GFN1-xTB (tight binding) run on PbSi7C8 (space group #156) finished: volume = 12 A^3/atom
PET-MAD-S 1.6 (machine-learned potential) run on TaTe4 (space group #124) finished: volume = 30 A^3/atom; vs observed: TaTe4 (P4cc): volume = 28.89 Å³/atom (diffraction)
SevenNet-l3i5 (machine-learned potential) run on NbTa2N3 (space group #174) finished: volume = 12 A^3/atom
MACE-MPA-0 (machine-learned potential) run on AlGaLa2O6 (space group #124) finished: volume = 12 A^3/atom
AM05 run on Ba2FeNbO6 (space group P4/mmm) (remark: not the ground state) finished: volume = 13 A^3/atom
GGA-PBE run on Sn4Cu3Au (space group #10) finished: volume = 21 A^3/atom
GGA-PBEsol run on Ga2YScN4 (space group #6) finished: volume = 13 A^3/atom
rev-vdW-DF2 run on 1T-MoTe2 (space group P-3m1) finished: volume = 25 A^3/atom; vs observed: MoTe2 (P63/mmc): volume = 24.96 Å³/atom (diffraction)
MACE-MPA-0 (machine-learned potential) run on tetragonal perovskite RuSrO3 (space group #140), biaxially strained by -1.6% in the (001) plane finished: volume = 12 A^3/atom; vs observed: unstrained RuSrO3 (Pnma): volume = 12.08 Å³/atom (diffraction)
GGA-PBEsol run on In2Ga3P5 (space group R3m), at 2 GPa finished: volume = 22 A^3/atom
GGA-PBEsol run on CrTiCSi (space group #160), -1.5% [0001] uniaxial strain finished: volume = 12 A^3/atom
MEAM (force field) run on L1₁-ordered CuPt finished: volume = 14 A^3/atom
MACE-MPA-0 (machine-learned potential) run on AlZr2N3 (space group #139) finished: volume = 11 A^3/atom
GGA-PBE run on Cu3CdO4 (space group #156) finished: volume = 13 A^3/atom
MEAM (force field) run on alpha-Ti (space group #194), biaxially strained by -0.8% in the (10-10) plane finished: volume = 17 A^3/atom; vs observed: unstrained Ti (P63/mmc): volume = 17.66 Å³/atom (diffraction)
GGA-PBEsol run on Mo5W (space group #123) finished: volume = 15 A^3/atom
GGA-PBEsol run on Mo6WTa (space group #6), biaxially strained by +0.5% in the (001) plane finished: volume = 16 A^3/atom
GGA-PBEsol run on Cu5Co9 (space group #156), biaxially strained by -2.4% in the (0001) plane finished: volume = 10 A^3/atom
PET-OMat-S (machine-learned potential) run on cubic double perovskite MoMnSr2O6 (space group #225) finished: volume = 13 A^3/atom; vs observed: MoMnSr2O6 (P21/c): volume = 12.81 Å³/atom (diffraction)
LDA run on Ni2Zr2GeSi (space group #31) finished: volume = 15 A^3/atom
EAM (force field) run on AgZr2 (space group #139) (remark: doubtful: it relaxed to a cell whose proportions differ from the given one's by over 8%) finished: volume = 21 A^3/atom; vs observed: volume = 21.08 Å³/atom (diffraction)
GGA-PBE run on Al12Mn3V2Dy2 (space group #166) finished: volume = 16 A^3/atom
PET-OMat-S (machine-learned potential) run on Mo6BaS8 Chevrel phase finished: volume = 20 A^3/atom; vs observed: volume = 19.54 Å³/atom (177 K, diffraction)
PET-OMat-S (machine-learned potential) run on GaInPAs (space group #6), biaxially strained by -3% in the (100) plane finished: volume = 24 A^3/atom